Calculated properties

When orthorhombic Pt5Ni3 [Cmmm] is calculated with optB88-vdW, the density of states within about 0.2 eV of the Fermi energy is 1.612 states/eV per atom, the spin polarization P close to the Fermi level is -45.52 % and the largest local magnetic moment (spin contribution) is 0.671 Bohr magnetons. When rhombohedral LuScB2O6 [R-3] is calculated with HSE06, the average volume per atom is 10.7 Å³ per atom. We ran TASK on rhombohedral RbVS2 [R-3m] and found that its density of states within about 0.2 eV of the Fermi energy is 0.839 states/eV per atom, its Fermi-surface average of vF is 1.114 10⁵ m/s, its spin polarization P close to the Fermi level is 100 % and its largest local magnetic moment (spin contribution) is 2.134 Bohr magnetons. Experimentally, unstrained Mg2PN3 (Cmc21) has an optical gap of 5.0 eV (at an unstated temperature, by diffuse reflectance spectroscopy). We ran HSE06 on wurtzite-derived Mg2PN3 (-2.4% uniaxial strain along [010]) and found that its computed band gap Eg is 5.26 eV. We ran PBEsol on monoclinic CoPtIr2Ge2Si6 [Pm] (-2% biaxial strain in the (001) plane) and found that its computed band gap Eg is 0.00 eV. When tetragonal Lu2Co2O3Se2 [I4/mmm] is calculated with r2SCAN (remark: not the ground state; doubtful), the formation energy is -2.11 eV per atom. When rhombohedral SrAsH [R3m] (+0.75% biaxial strain in the (0001) plane) is calculated with r2SCAN, the photon energy at which the absorption coefficient reaches 10 μm⁻¹ is 2.219 eV, the 589 nm reflectivity is 28.58 %, the refractive index n (λ = 589 nm) is 3.279, the 589 nm extinction coefficient is 0.237, the refractive index n (λ = 193 nm) is 1.830 and the 193 nm extinction coefficient is 1.868. When Ta2Nb3Pd [Cmmm] is calculated with HSE06, the formation energy is -0.10 eV per atom. When orthorhombic AlMo5 [Cmmm] (+0.75% biaxial strain in the (010) plane) is calculated with HSEsol, the average volume per atom is 15.1 Å³ per atom. We ran HSE06 on trigonal Al3NiRh [P3m1] and found that its elastic constant C33 is 291.1 GPa, its elastic constant C44 is 81.86 GPa, its Poisson's ratio from the Hill-averaged bulk and shear moduli is 0.284, its longitudinal acoustic velocity (polycrystalline average) is 6.690 km/s, its shear sound speed (polycrystalline) is 3.675 km/s and its elastic Debye temperature θD is 501.0 K. Experimentally, TaRu (Pm-3m) has a = 3.187 Å (diffraction). Experimentally, TaRu (L1_0, P4/mmm) has a density of 14.83 g/cm³. When B2 TaRu is calculated with r2SCAN, the length of lattice vector a is 3.159 Å, the crystal density is 14.86 g/cc and the average nearest-neighbor distance is 2.736 Å. We ran LDA on Au2HgSiS2Se2 [Fmm2] and found that its formation energy is -0.19 eV per atom. When hexagonal Pb8SSe7 [P-6m2] is calculated with PET-OMat-S (machine-learned potential), the average volume per atom is 36.4 Å³ per atom. We ran PET-OMat-S (machine-learned potential) on trigonal NaGeBiTe3 [P3m1] and found that its elastic constant C44 is 14.91 GPa, its Poisson's ratio from the Hill-averaged bulk and shear moduli is 0.290, its longitudinal acoustic velocity (polycrystalline average) is 2.916 km/s, its shear sound speed (polycrystalline) is 1.586 km/s and its elastic Debye temperature θD is 166.4 K. We ran HSEsol+SOC on triclinic Ni2Pd2Au3In2 [P-1] (P-1 order with 43% unlike pairs) (remark: doubtful: it includes the strain energy of another functional's geometry) and found that its ΔE vs. Cm order is -21.58 meV atom⁻¹. We ran r2SCAN on Ti2TaCu6 [P6/mmm] (at 1.5 GPa) and found that its density of states within about 0.2 eV of the Fermi energy is 0.466 states/eV per atom. When tetragonal Hf3ScSb2 [P-4m2] is calculated with rSCAN (remark: doubtful: it includes the strain energy of another functional's geometry), the formation energy is -0.49 eV per atom. We ran mBEEF on monoclinic CaWSe4 [P2/c] (remark: doubtful: it includes the strain energy of another functional's geometry) and found that its formation energy is -0.68 eV per atom. When tetragonal LaCuTiO4 [P4/nmm] (at 9 GPa) is calculated with HSE06, the computed band gap Eg is 2.76 eV. We ran HSE06 on Ag2Cu5 [I4/mmm] (started as Immm) and found that its density of states within about 0.2 eV of the Fermi energy is 0.234 states/eV per atom and its energy relative to the I4/mmm phase is 0.00 meV atom⁻¹. When hexagonal Zr3Ti3Sn2Ge [P-62m] is calculated with r²SCAN+SOC, the density of states within about 0.2 eV of the Fermi energy is 0.516 states/eV per atom. We ran HSE06 on hexagonal MoMnNi6 [P-6m2] (remark: doubtful: the cell isn't fully relaxed) and found that its formation energy is -0.02 eV per atom. We ran PBE0-1/3 on Cd4GeSiO8 [P2/m] (+2.4% biaxial strain in the (010) plane, other dimensions held) and found that its computed Eg^dir is 3.510 eV. When NbAu2Co [P4/mmm] is calculated with HSE06 (remark: doubtful: the cell isn't fully relaxed), the computed band gap Eg is 0.00 eV. We ran AM05 on tetragonal Li2SnGeSe4 [I-42m] and found that its formation energy is -0.66 eV per atom. When trigonal NbTi2Si3C6 [P3m1] is calculated with LDA, the density of states within about 0.4 eV of the Fermi energy is 0.248 states/eV per atom. When trigonal SrScIr2Ga2 [P-3m1] is calculated with PBEsol, the density of states within about 0.2 eV of the Fermi energy is 0.325 states/eV per atom, the GH is 42.64 GPa, the isotropic Young's modulus in the Voigt–Reuss–Hill (VRH) scheme is 110.0 GPa, the elastic constant C11 is 192.2 GPa, the elastic constant C12 is 93.63 GPa and the elastic constant C13 is 40.87 GPa. We ran r2SCAN on Ba3Cu6SiGe2 [C2/m] and found that its density of states within about 0.4 eV of the Fermi energy is 0.389 states/eV per atom. We ran TPSS on orthorhombic MgAl2Se4 [Aem2] (remark: doubtful: it includes the strain energy of another functional's geometry) and found that its formation energy is -1.02 eV per atom. We ran PET-OMAD-S (machine-learned potential) on monoclinic AlBPSb [Pm] (-2% biaxial strain in the (001) plane) and found that its average volume per atom is 18.4 Å³ per atom. We ran r2SCAN on BaMoSe3 [P63/mmc] (at 2 GPa) and found that its density of states within about 0.2 eV of the Fermi energy is 0.386 states/eV per atom, its spin polarization P close to the Fermi level is 65.58 % and its largest local magnetic moment (spin contribution) is 1.367 Bohr magnetons. We ran B3LYP on Rb2ZnGeSe4 [P4/nbm] and found that its computed band gap Eg is 2.70 eV.